Calculated properties

Pb2SnS4 (Ama2) by AM05 -> theoretical direct band gap 1.625 eV
Ga2SiTe (P3m1) by HSE06 hybrid DFT -> theoretical direct band gap 0.222 eV
Li4AgBr5 (I4/mmm), P = 2 GPa by r²SCAN+D4 -> theoretical direct band gap 4.173 eV
ZrHf3O8 (Cmmm) by B3LYP -> theoretical direct band gap 5.759 eV
w-BN (P63mc), under biaxial strain of +0.5% in the (10-10) plane by GW (G₀W₀@PBE) -> theoretical direct band gap 10.16 eV; vs experiment: BN (hexagonal (h-BN), P63/mmc): smallest direct gap 6.4 eV (film, 300 K, photocurrent spectroscopy)
K2TaNbO6 (P4/mmm), at 10 GPa by HSE06@PBE -> theoretical direct band gap 3.906 eV
Hf3N2O3 (Cmcm) by HSE06@PBE -> theoretical direct band gap 4.895 eV
Sn2ZrTiO6 (Pmm2) by r2SCAN meta-GGA -> theoretical direct band gap 1.788 eV
LuYAl2O6 (R32), at 3 GPa by r2SCAN meta-GGA -> theoretical direct band gap 5.972 eV
ScInN2 (P4/mmm), +2.25% shear strain between [100] and [001] by r2SCAN meta-GGA -> theoretical direct band gap 1.249 eV
ordered Sn0.5Ge0.5Se (Pmc21), under biaxial strain of +0.5% in the (001) plane by HSE06@PBE -> theoretical direct band gap 1.400 eV
Hf2TiO6 (I4/mmm) by DFT (PBE) -> theoretical direct band gap 1.505 eV
MgO, under biaxial strain of +2.4% in the (111) plane by PW91 -> theoretical direct band gap 4.016 eV; vs experiment: unstrained MgO (Fm-3m): band gap 7.8 eV (direct)
Na2Li2AsBr (R3m) by DFT (PBEsol) (remark: doubtful: the gap is so narrow that the bands may be crossed or inverted) -> theoretical direct band gap 0.019 eV
ZrS2, isolated sheet, uniaxial strain of +4.8% in the sheet plane, transverse to the shortest primitive vector by GFN1-xTB (tight binding) -> theoretical direct band gap 1.026 eV
WMoTe4 (Cm), -1.6% uniaxial strain along [010] by rev-vdW-DF2 -> theoretical direct band gap 0.945 eV
ordered AlTa0.5Nb0.5N2O (P1) by GW (G₀W₀@PBE) -> theoretical direct band gap 4.536 eV
Sc2GeSiO7 (Cm) by mBJ -> theoretical direct band gap 5.876 eV
B1 PbTe, -2% strain applied along the [001] axis by optB88-vdW -> theoretical direct band gap 0.835 eV; vs experiment: unstrained PbTe (rocksalt, Fm-3m): smallest direct gap 0.32 eV (300 K, direct)
CaAl2Si2O8 (P-3c1) by PBEsol0 -> theoretical direct band gap 7.129 eV
pyrochlore-type In2Si2O7 by HSE06@PBE -> theoretical direct band gap 4.246 eV
MgAl2S2Se2 (R-3m), -2.4% biaxial strain in the (0001) plane, other dimensions held by HSE06 hybrid DFT -> theoretical direct band gap 3.685 eV
AgMg2GaSe4 (Pmn21), under biaxial strain of +1.2% in the (010) plane by HSE06@PBE -> theoretical direct band gap 2.401 eV
ZnBi2Te4 (R-3m) by rev-vdW-DF2 (remark: doubtful: the gap is so narrow that the bands may be crossed or inverted) -> theoretical direct band gap 0.288 eV
In4GaAlN6 (Cm) by GW (G₀W₀@PBE) -> theoretical direct band gap 1.165 eV
rock salt AgBr (Fm-3m) by DFT-LDA -> theoretical direct band gap 2.642 eV; vs experiment: AgBr (phase not stated): smallest direct gap 4.44 eV (4.2 K, exciton peak plus binding energy, optical absorption)
antifluorite Li2S (Fm-3m), -1% biaxial strain in the (001) plane by MS2 -> theoretical direct band gap 5.101 eV
HfZr3O8 (P-4m2), +3% biaxial strain in the (001) plane by DFT (PBE) -> theoretical direct band gap 3.637 eV
ordered PbS0.25Se0.25Te0.5 (Pm) by HSE06 hybrid DFT -> theoretical direct band gap 0.865 eV
zinc blende AlP (F-43m) by HSE06@PBE -> theoretical direct band gap 3.972 eV; vs experiment: smallest direct gap 3.62 eV (zincblende, 300 K, excitonic gap, photoluminescence)
ordered RbCl0.8I0.2 (P4/mmm), cell parameters taken from Cs5Cl4I by DFT (PBE) -> theoretical direct band gap 3.468 eV
ordered W0.75Mo0.25S0.5Se1.5 (P3m1), under biaxial strain of -0.8% in the (0001) plane by DFT-LDA -> theoretical direct band gap 0.903 eV